{"compound": "monoclinic TiMo₅", "space_group": "P2/m, #10", "method": "DFT (r2SCAN)", "V/N [A^3/atom]": 15.6}
{"compound": "tetragonal strontium peroxide", "space_group": "I4/mmm, #139", "method": "DFT-PBEsol", "Γ-point frequency of the computational cell's topmost phonon branch [cm-1]": 934.9}
{"compound": "hexagonal Nb₄AlSnC₂", "space_group": "P-6m2, #187", "method": "r2SCAN+SOC", "mean density of states in a window of roughly ±0.2 eV centred on EF [states/eV per atom]": 0.428}
{"compound": "CdHgS2", "space_group": "C2", "system": "+2.4% biaxial strain in the (010) plane", "method": "hybrid DFT (HSE06)", "calculated lowest direct band-gap energy E_dir [eV]": 1.651}
{"compound": "monoclinic ZnAl₂SeS₃", "space_group": "Cm, #8", "method": "DFT-PBEsol", "remark": "without LO-TO splitting", "ω_max(Γ) [cm-1]": 460}
{"compound": "B2Al2NAs3", "space_group": "C2", "method": "DFT-PBEsol", "Voigt–Reuss–Hill shear modulus [GPa]": 72.84, "polycrystalline Young's modulus (Hill) [GPa]": 182.5, "Γ-point frequency of the computational cell's topmost phonon branch [cm-1]": 841.5, "VRH Poisson's ratio": 0.253, "longitudinal wave speed cL in a polycrystal [km/s]": 7.026, "transverse sound velocity vt of the polycrystalline aggregate [km/s]": 4.042}
{"compound": "trigonal NaRhS₂", "space_group": "P-3m1, #164", "system": "under uniaxial strain of +1% in the [11-20] direction", "method": "DFT-PBEsol", "elastic strain energy [meV atom⁻¹]": 0.681, "applied uniaxial stress (σ > 0 for tension) [GPa]": 1.250}
{"compound": "orthorhombic K₂CaH₃F", "space_group": "Immm, #71", "system": "biaxially strained by +0.5% in the (001) plane", "method": "AK13", "calculated bandgap energy [eV]": 6.16}
{"compound": "monoclinic ZrW₂S₅Se", "space_group": "Cm, #8", "method": "rVV10", "remark": "without LO-TO splitting", "ω_max(Γ) [cm-1]": 405}
{"compound": "rhombohedral Pb₃Sn₂S₄Se", "space_group": "R3m, #160", "system": "biaxially strained by -0.8% in the (0001) plane", "method": "HISS", "calculated bandgap energy [eV]": 0.32}
{"compound": "cubic CaZnSn", "space_group": "F-43m, #216", "method": "HSE12", "mean density of states in a window of roughly ±0.2 eV centred on EF [states/eV per atom]": 0.072, "Voigt–Reuss–Hill shear modulus [GPa]": 33.85, "polycrystalline Young's modulus (Hill) [GPa]": 82.25, "elastic modulus C11 [GPa]": 97.51, "elastic modulus C12 [GPa]": 23.40, "elastic modulus C44 [GPa]": 31.86}
{"compound": "ZnGePAs", "space_group": "R3m", "system": "at 2 GPa", "method": "DFT (r2SCAN)", "calculated bandgap energy [eV]": 0.00}
{"compound": "trigonal InB₅P₃Sb₃", "space_group": "P3m1, #156", "method": "DFT (LDA)", "V/N [A^3/atom]": 16.3}
{"compound": "tetragonal Ba₂ZnIn", "space_group": "P4/mmm, #123", "method": "hybrid DFT (HSE06)", "V/N [A^3/atom]": 37.5}
{"compound": "orthorhombic Sb2Se3", "space_group": "Pnma", "system": "-2% biaxial strain in the (010) plane", "method": "HSE06+D3", "lowest q = 0 optical phonon frequency ν_opt (minus sign if imaginary) [cm-1]": 17.43}
{"compound": "cubic zinc indium selenide", "space_group": "Fd-3m, #227", "method": "hybrid DFT (HSE06)", "calculated lowest direct band-gap energy E_dir [eV]": 1.279, "experiment": "ZnIn2Se4 (alloy, I-42m): smallest direct gap = 1.82 eV"}
{"compound": "orthorhombic In₃Al₂P₃As₂", "space_group": "Imm2, #44", "system": "biaxially strained by -1% in the (001) plane", "method": "r2SCANh", "calculated lowest direct band-gap energy E_dir [eV]": 1.769}
{"compound": "triclinic Li₂CdGeSe₂S₂", "space_group": "P1, #1", "method": "hybrid DFT (HSE06)", "remark": "without LO-TO splitting", "ω_max(Γ) [cm-1]": 378}
{"compound": "trigonal W₂CrS₄Se₂", "space_group": "P3m1, #156", "method": "r2SCAN+rVV10", "V/N [A^3/atom]": 18.9}
{"compound": "tetragonal Cu₂InAlSe₄", "space_group": "I-4, #82", "system": "biaxially strained by +1.5% in the (001) plane", "method": "DFT (r2SCAN)", "lowest q = 0 optical phonon frequency ν_opt (minus sign if imaginary) [cm-1]": 59.63}
{"compound": "marcasite-type iron diselenide", "space_group": "Pnnm, #58", "system": "biaxially strained by +1% in the (010) plane", "method": "hybrid DFT (HSE06)", "calculated lowest direct band-gap energy E_dir [eV]": 2.182}
{"compound": "Ti2Pt", "space_group": "I4/mmm", "method": "RPA@r2SCAN", "formation energy per atom [eV per atom]": -0.72}
{"compound": "trigonal Sn₃Se₄Te₂", "space_group": "P-3m1, #164", "system": "under uniaxial strain of +0.8% in the [11-20] direction", "method": "r2SCAN-L", "mean density of states in a window of roughly ±0.2 eV centred on EF [states/eV per atom]": 0.153}
{"compound": "monoclinic Zr₆AlGa₂N₃", "space_group": "C2/m, #12", "method": "DFT (LDA)", "remark": "doubtful: it includes the strain energy of another functional's geometry", "formation energy per atom [eV per atom]": -1.44}